First-principles data

Calculations on VTiSiC3 (P3m1) (+3.6% shear strain between [11-20] and [1-100]) with HISS yield a lowest optical phonon at the zone centre (negative if imaginary) of 116.1 cm⁻¹.

With HSE03, we obtain for HfZrC (Pmn2₁) (at the lattice parameters of HfTiC) a theoretical band gap of 0.00 eV.

Calculations on La3HF2Cl6 (Cm) with vdW-DF2 (remark: doubtful) yield a hole mass (harmonic mean over directions) of 4.657 m_e.

Calculations on wolframite-type nickel(II) tungstate ((100) biaxial strain, ε = +1.5%) with HSE06 hybrid DFT (remark: not the ground state; without LO-TO splitting) yield a highest zone-center phonon of 909 cm-1. Experimentally, unstrained NiWO4 (wolframite, monoclinic P2/c) has a highest zone-centre phonon of 890 cm⁻¹ (powder, Raman spectroscopy).

Calculations on Sr₂PdO₃ (Immm) with r2SCAN meta-GGA yield a lattice constant a of 3.533 Å, a lattice constant b of 4.000 Å, a lattice constant c of 12.80 Å, a density of 6.053 g/cm³, a mean distance to the nearest neighbour of 2.172 Å and a mean distance from Pd to its 4 nearest neighbours of 2.025 Å. When it is measured, a = 3.531 Å (295 K, powder X-ray diffraction, on the paper's own axes) and the density is 6.06 g/cm³ (X-ray density, X-ray powder diffraction).

With DD-r2SCANH, we obtain for rhombohedral aluminium carbide ((11-20) biaxial strain, ε = +0.75%) a theoretical band gap of 2.34 eV. In experiments on unstrained Al4C3 (R-3m), the band gap is 3.0 eV (approximate value).

Calculations on Ti₂WCu (P4/mmm) with AM05 yield a density of states within about 0.2 eV of the Fermi level of 0.989 states/eV per atom and a mean Fermi velocity of 3.306 10⁵ m/s.

With DFT (PBEsol), we obtain for V₃N₂ (R-3c) a resistivity at 300 K of 46.1 μΩ cm.

With DFT (PBEsol), we obtain for HfTi₂Rh₂NiAl₃ (Amm2) a density of states within about 0.2 eV of the Fermi level of 0.476 states/eV per atom, a shear modulus (Hill average) of 75.45 GPa, a Young's modulus (Hill average) of 196.4 GPa, a Poisson's ratio (Hill average) of 0.301, a longitudinal speed of sound in a polycrystal of 5.904 km/s and a transverse speed of sound in a polycrystal of 3.147 km/s.

With MGGAC, we obtain for Al₃BP₂As₂ (Pmm2) an electron effective mass of 0.38 m_e.

With GAM, we obtain for LaIrPt (P-6m2) a bulk modulus of 99 GPa.

With HISS, we obtain for MgCd2S2Te (P3m1) (at 3 GPa) a theoretical band gap of 1.36 eV.